Computed values

Formula; Symmetry; Case; experimental value; Method; Remark; Result
K2PbZnAs2; P-6m2; on the lattice of K2HgZnAs2; -; HSEsol; -; theoretical band-gap energy 0.00 eV
AgCuAl2S4; I-4; -; -; MACE-MPA-0 (machine-learned potential); -; atomic volume 20.2 Å³/atom
LiNbO3-type lithium tantalate; -; +2.4% biaxial strain in the (11-20) plane; unstrained LiTaO3 (R3c): volume 10.57 Å³/atom (293 K, diffraction); PBEsol; -; atomic volume 10.9 Å³/atom
B2NP; P-6m2; -; -; rVV10; without LO-TO splitting; highest optical phonon frequency at Γ 1329 cm-1
Ni7Au; P4/mmm; -1.5% biaxial strain in the (001) plane; -; PBE; -; atomic volume 11.7 Å³/atom
CdI2-type platinum diselenide; -; -1% uniaxial strain along [1-100]; -; LDA (VWN); -; average DOS within approximately ±0.2 eV of the Fermi level 0.251 states/eV per atom
AgCu2In; F-43m; -; -; PET-OMat-S (machine-learned potential); without LO-TO splitting; highest optical phonon frequency at Γ 164 cm-1
BiTiO3; Pm-3m; at 4 GPa; -; PBE+U; -; average DOS within approximately ±0.2 eV of the Fermi level 0.448 states/eV per atom
hexagonal BaTiO3; P63/mmc; -2% uniaxial strain along [1-100]; "unstrained BaTiO3 (6H perovskite, P63/mmc): a = 5.724, c = 13.965 Å; unstrained BaTiO3 (hexagonal, P63/mmc): density 5.806 g/cm³"; PBE; -; "lattice parameter along the a axis 5.685 angstrom; length of lattice vector c 14.10 angstrom; calculated density 5.811 g/cc; nearest-neighbor distance averaged over all atoms 2.140 angstrom; minimum first-shell coordination distance d_min of Ti 1.951 angstrom; maximum distance from Ti to its first-shell neighbors 2.011 angstrom"
Fe3NiB4; Cm; -1% uniaxial strain along [100]; -; MACE-MPA-0 (machine-learned potential); -; atomic volume 7.8 Å³/atom
CaAl2SnO6; R32; at 15 GPa; -; vdW-DF-cx; -; theoretical band-gap energy 1.33 eV
ordered Ge0.25Si0.75; P-6m2; -; -; GW (G₀W₀@PBE); -; theoretical band-gap energy 0.81 eV
Pb2HfTiO6; P4/mmm; -; -; PBE; -; theoretical direct gap Eg,dir 1.649 eV
CrWVO6; P-42_1m; +2.4% biaxial strain in the (001) plane; -; PBEsol; -; magnetic moment 0.53 μB/atom
Y2InGaO6; P-3m1; -; -; MACE-MPA-0 (machine-learned potential); -; formation energy per atom -2.45 eV atom⁻¹
tetragonal PTO; -; +1.5% uniaxial strain along [110]; -; GW (G₀W₀@LDA); -; theoretical band-gap energy 3.53 eV
copper indium oxide; P4mm; at 6 GPa; CuInO2 (R-3m) at ambient pressure: volume 13.60 Å³/atom (diffraction); PBE; -; atomic volume 11.8 Å³/atom
ordered Li0.8Na0.2F; R-3m; -; -; PET-MAD-S 1.6 (machine-learned potential); without LO-TO splitting; highest optical phonon frequency at Γ 613 cm-1
Ga5AlN6; Cm; -; -; GFN1-xTB (tight binding); -; lowest zone-center optical phonon frequency (negative if imaginary) 96.41 cm-1
Cs2CdSnBr5Cl; Amm2; at 6 GPa; -; PW91; -; theoretical band-gap energy 0.27 eV
ordered AlAs0.5Sb0.5; P3m1; -1% biaxial strain in the (0001) plane; -; PET-OMAD-S (machine-learned potential); -; lowest zone-center optical phonon frequency (negative if imaginary) 57.54 cm-1
Ta2O5; Cm; +1.5% uniaxial strain along [001]; unstrained Ta2O5 (Pmmm): volume 12.73 Å³/atom (diffraction); PBE; -; atomic volume 13.3 Å³/atom
Co2NiSi6; I4/mmm; +2% biaxial strain in the (100) plane; -; PET-OMat-S (machine-learned potential); -; atomic volume 13.2 Å³/atom
MgCdHgTe3; P3m1; -; -; GW (G₀W₀@PBEsol); -; theoretical band-gap energy 0.81 eV
YIn3N4; Pmmm; -; -; PBEsol; -; formation energy per atom -0.36 eV atom⁻¹
In5AlP6; P-4m2; at 1.5 GPa; -; PBEsol; -; atomic volume 24.0 Å³/atom
La2LuAl3O9; Cmmm; -; -; PBEsol; doubtful: it includes the strain energy of another functional's geometry; formation energy per atom -3.29 eV atom⁻¹
cubic barium tin oxide; Pm-3m; -; bulk modulus 145.87 GPa (ceramic, 298 K, 95% dense, derived from measured E and G); LDA; -; bulk modulus B0 168 GPa
Sn2HfGeSi2N8; Pm; +1.6% biaxial strain in the (001) plane, other dimensions held; -; LDA; -; "strain energy 6.741 meV per atom; mean biaxial stress (tension positive) 4.983 GPa"
ordered W0.375Mo0.625N; P3m1; -; -; PW91; -; theoretical band-gap energy 0.00 eV
Mo3ReSe8; Pmm2; -; -; SCAN; doubtful: it includes the strain energy of another functional's geometry; formation energy per atom -0.52 eV atom⁻¹
BiVSe4; Cmcm; -; -; PBEsol; -; atomic volume 28.3 Å³/atom